Computed values

| Formula | Space group | System | Theory | Remark | Result | experimental value |
|---|---|---|---|---|---|---|
| amorphous In-Ga-Zn oxide (In:Ga:Zn = 5:1:3) | - | O atom (bonded to 3 In and 1 Zn; 2.57 Å from the defect) at an O vacancy holding one H (charge +1; as H on metal; the missing O was bonded to 3 In and 1 Zn; nearest metals Zn at 1.6 Å, In at 2.1 Å, In at 2.6 Å, Zn at 3.0 Å and In at 3.0 Å) | LAK on r2SCAN geometries | such values missed their lab check; a learned potential made the glass | ¹⁷O C_Q 2.16 MHz | - |
| amorphous InGaZnO₄ | - | O atom (of a hydroxyl; neighbours Zn at 1.97 Å (which has 4 O), Zn at 2.15 Å (5 O), Ga at 2.18 Å (6 O); H at 0.983 Å; 0.98 Å from the defect) at interstitial H (charge -1; as a hydroxyl; nearest metals Zn at 2.5 Å, Ga at 2.6 Å, Ga at 2.6 Å, Zn at 2.7 Å and In at 3.0 Å) | r2SCAN ΔSCF | a learned potential made the glass; it may ionize in a larger cell; metals trap two of the electrons, and in HSE06 such forms are almost never as stable as charge +1; includes a lasting rearrangement of the glass; without the cell's charged background, about 0.2 eV higher per unit of positive charge | O 1s XPS binding energy shift vs. the mean over O atoms in the defect-free film 0.90 eV | - |
| Si(111), with one H on each top Si atom | - | band of the bend of SiH bonded to three Si (8 modes per cell) at the reacting site after the step Si-H* + Hf(NEtMe)4 → Si-Hf(NEtMe)3* + HNEtMe, 1.2 nm² cell | DFT-PBEsol | not checked against measurements; the product may have lower forms | per-cell infrared absorption intensity for light polarized normal to the surface 0.1 km/mol | - |
| Ti₅Si₃ | No. 193 | vacancy-assisted sodium migration, replacing titanium, with a titanium-site vacancy as its partner | DFT-r2SCAN | this method missed its lab check | activation energy of diffusion at a fixed vacancy concentration 2.66 eV | - |
| zincblende SiC | - | Ti_Si, uncharged defects, concentration 1×10^20 cm^-3 | r2SCAN + T-matrix and Boltzmann transport | this method missed its lab check | average phonon-defect relaxation rate 1/τ at 2 THz, mass mismatch only 0.035 ns⁻¹; average phonon-defect relaxation rate 1/τ at 3 THz, mass mismatch only 0.20 ns⁻¹; average phonon-defect relaxation rate 1/τ at 4 THz, mass mismatch only 0.80 ns⁻¹; average phonon-defect relaxation rate 1/τ at 6 THz, mass mismatch only 8.1 ns⁻¹; average phonon-defect relaxation rate 1/τ at 8 THz, mass mismatch only 55 ns⁻¹; average phonon-defect relaxation rate 1/τ at 12 THz, mass mismatch only 33 ns⁻¹ | - |
| monoclinic (P21/c) Hf0.5Zr0.5O2 with Sb on 12.5% of the cation sites and compensating vacancies on 3.12% of the O sites | - | stress-free, one quasi-random Hf14Zr14Sb4O62 cell | DFT-r2SCAN | not checked against measurements | average high-frequency dielectric constant ε_∞ 4.91 | - |
| CCH₂CHC on Rh(211) | - | - | RPBE//rev-vdW-DF2 | the same calculation in rev-vdW-DF2 missed its lab check | formation energy relative to CH₄(g) and H₂(g) 5.05 eV | - |
| wurtzite AlN | No. 186 | Zr_Al, lowest-energy configuration for each charge state | DD-r2SCAN | not checked against measurements | relaxation volume in charge state 0 9.7 Å3; rate of change of formation energy with (001) in-plane biaxial tensile strain at charge 0 -286 meV/%; minimum ∂E_form/∂ε over orientations, uniaxial tension along [100] with lateral relaxation, charge state 0 -125 meV/%; dE_f/dε for uniaxial stress ∥ [100] (ε > 0 in tension, q = 0, max. over orientations) -90 meV/% | - |
| hydroxylated β-Ga₂O₃(010) at a terminal OH coverage of 5.8 nm⁻² and a bridging OH coverage of 5.8 nm⁻² | - | C atom (in C6H6N; bonded to N and 2 C) of the adsorbed product of the step OH* + aniline → NHPh* + H2O, surface coverage 0.73 nm⁻² | r2SCAN ΔSCF on r2SCAN+rVV10 geometries | not checked against measurements; the product may have lower forms | C 1s core-level shift (CLS) referenced to C bonded to N and 2 C atoms in gas-phase PhNH2 -1.31 eV; initial-state part of the C 1s shift (relative to C bonded to N and 2 C in gaseous aniline) -0.20 eV; final-state (screening) part of the C 1s shift (relative to C bonded to N and 2 C in gaseous aniline) -1.11 eV | - |
| α-cristobalite SiO₂(101) surface with 4.9 single silanol groups per nm² | - | band of the Si-O stretch of OH bonded to Si (the lower in wavenumber of 2 such; one mode per cell) at the reacting site after the step O-SiH3* + H2O → O-SiH2(OH)* + H2 (earlier: SiH3(NiPr2) binds at O-H and loses NiPr2 as HNiPr2), in-plane cell area of 1.6 nm² | DFT-PBEsol | not checked against measurements; the product may have lower forms | per-cell infrared absorption intensity for light polarized normal to the surface 9.1 km/mol | - |
| gas-phase dissociation Ta(SiMe3)F4 → TaF4 + SiMe3 | - | - | ωB97M-V//ωB97X-D3(BJ) | not checked against measurements | dissociation energy at 0 K 2.57 eV | - |
| MnP-type NiSi | - | c > a > b | DFT-r2SCAN | - | length of lattice vector a 5.111 Å; length of lattice vector b 3.345 Å; c-axis lattice parameter 5.569 Å | a = 5.18, b = 3.34, c = 5.62 Å (diffraction, on the paper's own axes) |
| bare (110) face of molybdenum | - | reaction Mo(NMe2)4 → Mo(NMe2)3* + NMe2* (Mo(NMe2)4 = tetrakis(dimethylamido)molybdenum) at a full inhibitor layer of aniline (bound by aniline → C6H6N* + ½ H2; 2.6 per nm²), A = 1.54 nm² per cell | r2SCAN+rVV10 | not checked against measurements; a structure isn't fully relaxed; from a constrained structure, not a true saddle | saddle-point energy relative to the isolated reactants 3.59 eV; activation energy from the adsorbed state 4.35 eV; ΔE‡ shift of the TS level by the inhibitor (inhibited − uninhibited, best site on each) 7.86 eV | - |
| amorphous HfO2 with 6.7 OH per nm² | - | bis(ethylcyclopentadienyl)ruthenium adsorbed on a full inhibitor layer of ethanol (bound by EtOH + OH* → C2H5O* + H2O; 5.9 per nm²), 1.19 nm² cell | transition-state theory on optB88-vdW//r2SCAN+rVV10 | not checked against measurements; one patch of a glass that a learned potential made; with estimated vibrations | molecular desorption activation energy from the local Arrhenius slope at 250 °C 0.96 eV; decadic logarithm of the molecular desorption rate constant in s⁻¹ at 150 °C 6.8; decadic logarithm of the molecular desorption rate constant in s⁻¹ at 250 °C 9.0; decadic logarithm of the molecular desorption rate constant in s⁻¹ at 350 °C 10.5 | - |
| amorphous InZnO_x (In/Zn = 1/2) | - | Zn atom (neighbours O at 1.95, 2.00, 2.04 and 2.10 Å; nearest metal Zn at 2.79 Å; 2.59 Å from the defect) at interstitial H (charge +1; as a hydroxyl; nearest metals Zn at 2.4 Å, Zn at 2.6 Å, Zn at 2.6 Å, Zn at 2.6 Å and Zn at 2.7 Å) | HSE06 ΔSCF on r2SCAN geometries | not checked against measurements; a learned potential made the glass; the structure isn't a minimum in HSE06; without the cell's charged background, about 0.2 eV higher per unit of positive charge | Zn 2p XPS binding energy shift vs. the mean over Zn atoms in the defect-free film 0.46 eV | - |
| a-SiO₂/a-InGaZnO₄ stack (model 2) | - | O atom (bonded to 1 Ga at 1.89 Å, 1 Zn at 2.19 Å and 2 In at 2.22 to 2.25 Å; 6.9 Å into the amorphous InGaZnO4 from the interface) in a stack | HSE06 ΔSCF | atoms' shifts narrowly missed their lab check; one small model of the interface | E_B − ⟨E_B⟩ for O 1s (average taken inside the amorphous InGaZnO₄) -0.14 eV | - |
| adsorbate-free Ru (0001) facet | - | O atom (in CO; bonded to C) of reacted CoCp(CO)2 (split into C6H5CoO (on Ru) and CO (on Ru)), surface coverage 0.99 nm⁻² | r2SCAN ΔSCF on r2SCAN+rVV10 geometries | its lab check passed, but had no case like this; other products may be lower | BE(O 1s) relative to the Fermi edge with single-line experimental calibration 531.81 eV | - |
| fcc Cu Σ9 (114)[1-10] symmetrical tilt grain boundary containing Mn | - | substitutional at Cu site, 3.69 solute atoms/nm² | LDA + Landauer transport | the same calculation in r2SCAN missed its lab check on pure metals' clean boundaries; a lower structure may exist; what a magnetic solute adds depends strongly on the functional; may not be converged | spin-up areal resistance 0.299 fΩ m²; specific resistance of the spin-down channel 0.714 fΩ m² | - |
| CoSi2 | Fm-3m | Ag on Co's site | DFT-r2SCAN | not checked against measurements | defect formation energy relative to the lowest-energy Ag site at the Co-rich limit where a native defect becomes spontaneous 0.00 eV; defect formation energy relative to the lowest-energy Ag site at the Si-rich limit where a native defect becomes spontaneous 0.00 eV; formation energy relative to the most stable Ag site, at the midpoint of the chemical potential range 0.00 eV | - |
| an isolated pair of neutral Fe and Br atoms | - | lowest electronic state found, relative to the separate atoms | scalar-relativistic ωB97M-V | not checked against measurements | energy relative to the separated atoms at R = 0.6 Å 827.9 eV; energy relative to the separated atoms at R = 0.7 Å 487.1 eV; energy relative to the separated atoms at R = 0.8 Å 291.2 eV; energy relative to the separated atoms at R = 0.9 Å 175.2 eV; energy relative to the separated atoms at R = 1 Å 107.3 eV; energy relative to the separated atoms at R = 1.1 Å 67.32 eV | - |
| H interstitial near the amorphous Al₂O₃/amorphous InGaZn₄O₇ interface | - | 6.9 Å inside a-InGaZn₄O₇ from interface 2, coordinated by 1 O (q = +1) or by 1 In and 1 Zn (q = -1) | HISS | one site in one model; one charge is only metastable; the glass itself may hold the carrier; includes a wider rearrangement of the stack; the same calculation in HSE06 missed its lab check | +1/-1 CTL referenced to the VBM of amorphous InGaZn₄O₇ 3.53 eV | - |
| amorphous In-Ga-Zn oxide (In:Ga:Zn = 10:1:1) | - | O atom (bonded to 4 In; 2.65 Å from the defect) at an O vacancy holding one H (charge -1; as H on metal; the missing O was bonded to 3 In; nearest metals In at 2.1 Å, In at 2.2 Å, In at 2.3 Å, In at 2.6 Å and In at 3.6 Å) | DFT-r2SCAN | such values missed their lab check; a learned potential made the glass; it may ionize in a larger cell; metals trap two of the electrons, and in HSE06 such forms are almost never as stable as charge +1 | ¹⁷O C_Q 1.93 MHz; quadrupolar asymmetry parameter η_Q 0.51 | - |
| Li | Im-3m | - | r2SCAN + Boltzmann transport | - | electron mean free path λ at 295 K, from the ρλ product and the phonon-limited resistivity 9.79 nm; current-weighted electron mean free path at 295 K 12.8 nm | - |
| PtAl | No. 198 | suspended 0.48 nm diameter [100]-oriented nanowire, wire stoichiometry Al₃Pt₃, 6 atoms in the 1D unit cell | PBEsol + non-self-consistent spin-orbit coupling on rescaled r2SCAN geometries | partly reconstructed from the ideal cut | density of states at the Fermi level 0.483 states/(eV atom) | - |
| Ca-doped tetragonal (P42/nmc) Hf₀.₅Zr₀.₅O₂ with Ca on 3.12% of cation sites and compensating vacancies on 1.56% of O sites | - | film constrained in plane to the (001) net of the polar phase, biaxially strained by -3%, own lowest-energy orientation, alloy modeled by one Zr₁₆Hf₁₅CaO₆₃ SQS | r2SCAN+rVV10 | - | cell volume normalised by the number of cation sites 32.59 Å3; average in-plane normal stress, (σ_1 + σ_2)/2, tension positive -9.4 GPa | - |
| gaseous Al(tBu) | - | name: (tert-butyl)aluminium | B2GP-PLYP-D3(BJ)//ωB97X-D3(BJ) | - | IP_vert 7.15 eV; adiabatic ionization energy (AIE) 6.92 eV | - |
| fluorine interstitial (F_i) in a-In-Ga-Zn-O with In:Ga:Zn = 3:2:1 | - | at a site where it rests at charge -1 as a fluoride ion, with F bonded to Zn at 2.07 Å, Ga at 2.16 Å, In at 2.33 Å, Fermi level at the conduction band minimum, against ½F2 | DD-PBE0 | a learned potential made the glass; not checked against measurements; one site in one model | energy required to form the defect in charge state -1 -3.38 eV | - |
| bond cleavage in MoO₂(NH₂)Cl₂* yielding MoO₂(NH₂)Cl* and Cl* on the Mo/N-terminated (001) facet of β-phase Mo₂N | - | - | r2SCAN+rVV10//rev-vdW-DF2 | the same calculation in rev-vdW-DF2 missed its lab check | barrier height from the adsorbed reactant to the transition state 0.08 eV | - |
| a (001) superlattice of anatase TiO2 and HfO2 | - | 3 and 1 cation planes in turn, stress-free, space group C2, the ideal anatase cell's axes a ≤ b, single domain at 0 K and fixed strain | DFT-PBEsol | the same calculation in r2SCAN+rVV10 missed its lab check; functionals disagree on whether it's polar; the cell is polar, so this may be a frozen ferroelectric's response | lowest principal value of the static dielectric constant κ 21.2; principal static dielectric constant ε_2 (ε_1 ≤ ε_2 ≤ ε_3) 64.1; highest principal value of the static permittivity tensor 73.2 | - |
| the second transition state in the aqueous cleavage of the Si-O bond of Si(OH)3-OSi(OSiH3)3 (a cluster model of SiO2) by HF | - | 3 further explicit waters, etchant at 1 mol/L, associative path; at this point: H transfer | B3LYP-D4/C-PCM | - | silicon–oxygen separation along the bond to the leaving group 1.670 Å; magnitude of the imaginary frequency ν‡ 424 1/cm | - |
| gas-phase dissociative electron attachment e⁻ + ZnMe(CH2SiMe3) → Zn(CH2SiMe3)⁻ + CH3 | - | - | r2SCAN-D4//ωB97X-D3(BJ) | not checked against measurements | thermochemical threshold at 0 K 1.92 eV | - |
| O-vacancy defect near the SiO₂/Si(001) interface, structure 2 | - | 2.5 Å from interface 1 in a-SiO₂, coordinated by 2 Si | TASK | one site in one model; the same calculation in HSE06 missed its lab check | U_eff (q = +1) -2.00 eV | - |